Formula; Symmetry; Method; Result; measured
orthorhombic RbPt₄Sb₂; Cmmm, orthorhombic; r²SCAN+rVV10; "bulk modulus 56 GPa; shear modulus 30 GPa; Young's modulus 76 GPa"; -
orthorhombic MnRh; Pbcm, orthorhombic; PBE; volume 13.7 Å³/atom; MnRh (Pm-3m): volume = 14.10 Å³/atom (diffraction)
tetragonal KAuO; I4/mmm, tetragonal; r2SCAN; formation energy -0.96 eV/atom; -
AgBi2FeS5; P2/m; r2SCAN; calculated least direct gap 0.82 eV; -
CaYRh2; P4/mmm; r2SCAN; calculated band gap 0.00 eV; -
orthorhombic TlTh₂Te₆; Immm, orthorhombic; PBEsol; volume 34.4 Å³/atom; -
rhombohedral Sr₂SnGeO₆; R-3, rhombohedral; r2SCAN; volume 12.1 Å³/atom; -
MgS2O7; P21; a fit to the RPA's screening (on r²SCAN's bands); inverse range of the screening 1.39 Å⁻¹; -
orthorhombic Y₃RhTe₄; Amm2, orthorhombic; HSE06; calculated least direct gap 0.78 eV; -
tetragonal BaCdTe₂; I4/mcm, tetragonal; HSE06; volume 33.6 Å³/atom; -
rhombohedral Yb₂Pt₃; R-3m, rhombohedral; r2SCAN; volume 20.4 Å³/atom; -
orthorhombic Ba₃TeO₄Cl₂; Amm2, orthorhombic; r2SCAN; volume 23.1 Å³/atom; -
trigonal Rb₂Pt₆Hg; P-3m1, trigonal; r2SCAN; "density 13.72 g/cm³; cohesive energy 3.85 eV/atom; states at Fermi level 0.87 per eV per atom"; -
hexagonal vanadium arsenide; P6₃/mmc, hexagonal; PBEsol; calculated band gap 0.00 eV; VAs (Pnma): band gap = 0 eV (metallic, no gap)
orthorhombic Ba₃Rh₉Zn₂In₄; Cmmm, orthorhombic; r2SCAN; bulk modulus 109 GPa; -
tetragonal Eu₂Y₂ON₃; P4/mmm, tetragonal; r2SCAN; "largest atomic moment 6.33 μB; magnetisation 1.24 T; size of the spin polarisation at Fermi level 99 %; lead of parallel spins over the best other order 9 meV per magnetic atom"; -
LiOsO2F2; P2/c; r2SCAN; volume 11.0 Å³/atom; -
tetragonal K₂MgCdF₆; P4/mmm, tetragonal; r2SCAN; formation energy -3.12 eV/atom; -
orthorhombic SrCa₂AsN; Pnma, orthorhombic; r2SCAN; "density 3.70 g/cm³; energy above competing phases 17 meV/atom; cohesive energy 3.94 eV/atom"; -
triclinic Tl₂SiTe₃; P-1, triclinic; r²SCAN+rVV10; volume 33.9 Å³/atom; -
monoclinic NaGd₂F₇; P2₁, monoclinic; PBE; "largest atomic moment 6.82 μB; magnetisation 0.00 T; lead of parallel spins over the best other order 0.0 meV per magnetic atom"; -
tetragonal WNiIr₂; P4/mmm, tetragonal; r2SCAN; "density 18.98 g/cm³; cohesive energy 6.85 eV/atom; states at Fermi level 0.86 per eV per atom"; -
orthorhombic TlTcO4; Pnma; r2SCAN; "density 5.82 g/cm³; energy above competing phases 6 meV/atom; cohesive energy 4.75 eV/atom"; -
HgFe2Se4; Fd-3m; r²SCAN+rVV10; "largest atomic moment 3.66 μB; magnetisation 0.00 T; size of the spin polarisation at Fermi level 0.0 %; lead of parallel spins over the best other order -131 meV per magnetic atom"; -
Sc2Ga3; P4/m; r2SCAN; bulk modulus 77 GPa; -
orthorhombic GdCrB₄; Cmmm, orthorhombic; PBEsol, quasi-harmonic to first order; "mean linear thermal expansion at 300 K by PBEsol 5.4 10⁻⁶/K; mean linear thermal expansion from 300 to 1000 K by PBEsol 7.2 10⁻⁶/K; mean Grüneisen parameter at 300 K by PBEsol 1.25; thermal pressure coefficient at 300 K by PBEsol 3.43 MPa/K"; -
Zn2Ni3SbO8; R-3m; r2SCAN; magnetic moment 0.00 μB/atom; -
Li2YScO4; I-4m2; r²SCAN, harmonic; "lowest optical phonon at Γ (negative if imaginary) by r2SCAN 46 cm⁻¹; highest phonon at Γ without the LO shift by r2SCAN 559 cm⁻¹; lowest phonon among the waves that double the cell (negative if imaginary) by r2SCAN -40 cm⁻¹; most imaginary phonon (negative, or 0 if there is none) by r2SCAN -55 cm⁻¹; top of the phonon spectrum by r2SCAN 733 cm⁻¹"; -
rhombohedral Th₂Zr₂Fe₁₅; R-3m, rhombohedral; the learned potential PET-OMATPES, at its own relaxed structure and not DFT's; "volume in a learned potential, at its own relaxed structure 15.01 Å³ per atom; formation energy in a learned potential, at its own relaxed structures 0.040 eV per atom; energy above rivals in a learned potential, at its own relaxed structures 108 meV per atom"; -
chalcopyrite LiInTe2; I-42d; HSEsol; "calculated least direct gap 2.30 eV; density 4.83 g/cm³; energy above competing phases -35 meV/atom"; band gap = 1.5 eV (tetragonal, direct), density = 4.87 g/cm³ (tetragonal)
cubic Cs₃TaS₄; I-43m, cubic; PBE; calculated least direct gap 2.72 eV; -
monoclinic Ce₂FeReN₆; P2₁/c, monoclinic; r2SCAN; "density 8.92 g/cm³; energy above competing phases 126 meV/atom; cohesive energy 5.69 eV/atom; states at Fermi level 0.46 per eV per atom"; -